formula  symmetry  case  observed  theory  remark  highest-frequency Γ mode without LO–TO splitting [cm-1]
SiC  P42/mnm  -  SiC (3-layer polytype, F-43m): highest zone-centre phonon 795 cm⁻¹ (Raman)  rev-vdW-DF2  without LO-TO splitting  896
NbRhPb  F-43m, No. 216  -  -  PET-OMat-S (machine-learned potential)  without LO-TO splitting  202
SnGe8C  R3m, No. 160  -  -  PET-OMAD-S (machine-learned potential)  without LO-TO splitting  606
orthorhombic KCN  Pmmn, No. 59  +6.75% shear strain between [001] and [100]  -  r2SCAN meta-GGA  without LO-TO splitting  2141